Computed values

orthorhombic LiSr3Pd (Pnma)
functional: DFT (r2SCAN)
ΔHf: -0.23 eV per atom

trigonal ordered Ba0.875Sr0.125Ta2O6 (P-31m)
functional: r²SCANh
ΔHf: -3.28 eV per atom

orthorhombic Ba2Fe6O11 (Pnnm)
functional: r²SCAN+U
volume per atom: 14.1 Å^3/atom
measured: volume 13.97 Å³/atom (diffraction)

orthorhombic Al2ZrO5 (Cmcm)
functional: a search for hops corrected in HSE06 (with a learned potential, which alone relaxed some or all structures)
remark: here with no correction for the supercell's size
Em (Cu_i, lowest-barrier path, HSE06): 0.749 eV

LaSb3O9 (P21/m)
functional: DFT (r2SCAN)
STH binding energy: 0.991 eV
self-trapped hole level depth: 2.08 eV

tetragonal CsBaFe4As4 (P4/mmm)
functional: DFT (r2SCAN)
ΔHf: -0.52 eV per atom

monoclinic ScTi5N4 (C2/m), neutral vacant nitrogen site
functional: DFT (r2SCAN)
total magnetic moment change ΔM upon vacancy formation: 0.00 μ_B

(112)-oriented orthorhombic CaMgAl surface (Imma)
functional: DFT (r2SCAN)
E_vac − EF: 3.60 eV

(10-11)-oriented trigonal AlSiCN surface (P3m1)
functional: DFT-PBEsol
remark: may be polar
γ_surf: 3.14 J/m^2

cubic Co2VAl (Fm-3m)
functional: DFT (r2SCAN)
spin polarization of the current (negative for minority spin): 100 %
ωp,min over all directions: 2.73 eV
maximum plasma frequency over all directions: 2.73 eV
resistivity–mean free path product: 23.2 10⁻¹⁶ Ω m²
(ρλ)_min (best transport axis): 23.2 10⁻¹⁶ Ω m²
ρλ along the worst axis: 23.2 10⁻¹⁶ Ω m²

Fe2Co2Al (R-3m), (01-15) surface
functional: RPBE
RPBE adsorption energy of O: -0.451 eV

YBi24Ga7O48 (Cm)
functional: r²SCANh
volume per atom: 15.6 Å^3/atom

cubic Rb2NaInCl6 (Fm-3m)
functional: r²SCAN+rVV10
shear modulus μ: 14 GPa
modulus of elasticity in tension: 37 GPa

layered perovskite BaLa2In2O7
functional: hybrid DFT (HSE06)
calculated bandgap: 4.09 eV

Al2CTe (I-42d)
functional: DFT (r2SCAN)
D_calc: 4.31 g cm⁻³
formation energy ΔEcp relative to the most competing phases: 103 meV per atom
crystal binding energy relative to isolated atoms: 4.53 eV per atom

rhombohedral Sc4As3Se (R-3m)
functional: DFT (r2SCAN)
shear modulus μ: 61 GPa
modulus of elasticity in tension: 150 GPa

CuAsSe (Pnma)
functional: DFT (r2SCAN)
shear modulus μ: 27 GPa
modulus of elasticity in tension: 72 GPa

CaThMn4Ge4 (Cmmm)
functional: DFT (r2SCAN)
net magnetization: 0.00 Bohr magnetons per atom

tetragonal YNiGa5 (P4/mmm)
functional: DFT (r2SCAN)
net magnetization: 0.00 Bohr magnetons per atom

(111)-oriented monoclinic AgMgGaTe3 surface (Cm)
functional: r²SCAN+rVV10
γ_surf: 0.45 J/m^2

tetragonal MgBeSn2P4 (I-4), hydrogen at an interstitial site
functional: r²SCAN, against HSE06's band edges
donor level below the CBM: 0.57 eV
ionization energy of the deepest defect level, measured from the nearer band edge: 0.57 eV
energy of the defect's acceptor level (E_VBM = 0): 1.30 eV
formation energy of H_i⁺ at the VBM: 0.56 eV

tetragonal ordered AlSb0.5As0.5 (P-4m2)
functional: derived from a search for surface states (r²SCAN+rVV10)
remark: may differ on a face or cut of like energy
surface-to-bulk band gap ratio (semilocal DFT): 91 %

orthorhombic Gd3Pd5 (Cmcm)
functional: DFT (r2SCAN)
volume per atom: 20.1 Å^3/atom

trigonal SrZn2As2 (P-3m1)
functional: DFT (r2SCAN)
D_calc: 5.47 g cm⁻³
formation energy ΔEcp relative to the most competing phases: -91 meV per atom
crystal binding energy relative to isolated atoms: 2.90 eV per atom